Task: estimate the DFT-r2SCAN result for NiThSe3 [Pnma].
Answer: calculated Eg (direct) 0.87 eV

Task: estimate the DFT-HSE06 result for Hf2N2S [P-3m1].
Answer: calculated Eg (direct) 2.98 eV, calculated density 9.74 g/cm^3 and decomposition energy ΔEd (compound minus competing phases) 17 meV atom⁻¹

Q: What does HSEsol give for sphalerite-type CdTe?
A: The calculated Eg (direct) is 1.51 eV, the calculated Eg (with SOC) is 1.21 eV, the calculated density is 5.87 g/cm^3 and the decomposition energy ΔEd (compound minus competing phases) is -317 meV atom⁻¹.
Experimentally, CdTe (F-43m) has a band gap of 1.5 eV (sphalerite, at Γ), a band gap of 1.44 eV (298 K) and a density of 5.84 g/cm³.

Task: estimate the DFT-HSE06 result for BCl2CsO3Zn2 [R32].
Answer: calculated Eg (direct) 5.95 eV, calculated density 3.10 g/cm^3 and decomposition energy ΔEd (compound minus competing phases) -17 meV atom⁻¹

Task: estimate the DFT-HSE06 result for Ba2ScSbO6 [Fm-3m].
Answer: calculated Eg (direct) 5.40 eV
Experiment gives it a band gap of 4.2 eV (powder, diffuse reflectance).

Task: estimate the DFT-HSE06 result for Pb3(CO3)2F2 [C2].
Answer: calculated Eg (direct) 5.28 eV

Task: estimate the DFT-PBE result for HfO8P2Sn [C2] (spin polarisation off).
Answer: calculated Eg (direct) 4.40 eV

Q: What does DFT-HSE06 give for AsRb3 [Fm-3m]?
A: The calculated Eg (direct) is 1.35 eV.

Task: estimate the DFT-HSE06 result for Hg3Te4Tl2 [C2/c].
Answer: calculated Eg (direct) 1.50 eV
In the lab, it shows an optical gap of 0.9 eV (at an unstated temperature).

Task: estimate the PBE0 result for KO8S2Sc [C2].
Answer: calculated Eg (direct) 7.63 eV, calculated density 2.30 g/cm^3 and decomposition energy ΔEd (compound minus competing phases) 82 meV atom⁻¹
As measured, KO8S2Sc (monoclinic, KFe(SO4)2 type, C2/m) has a density of 2.49 g/cm³ (directly measured density).

Q: What does DFT-HSE06 give for Cs2F6Ge [Fm-3m]?
A: The calculated Eg (direct) is 8.62 eV, the calculated density is 3.95 g/cm^3 and the decomposition energy ΔEd (compound minus competing phases) is -68 meV atom⁻¹.
In experiments on it, the density is 4.1 g/cm³ (298 K).

Q: What does r2SCAN+rVV10 give for Mo2(NH3)3Cl6 [Cm]?
A: The calculated Eg (direct) is 2.23 eV.